Q: What does r2SCAN give for RuSi (F-43m) (remark: doubtful: it includes the strain energy of another functional's geometry)?
A: The energy relative to the P213 phase is 913.8 meV/atom.

Q: What does r2SCAN give for Ru₁₁Rh (#38)?
A: The volume per atom is 14 Å3/atom.

Task: estimate the r2SCAN result for Mg₂TlAl (#216).
Answer: E_f 0.2 eV/atom

Task: estimate the r2SCAN result for CsCl-type HfRu.
Answer: volume per atom 17 Å3/atom
Experimentally, HfRu (Pm-3m) has a volume of 16.77 Å³/atom (diffraction).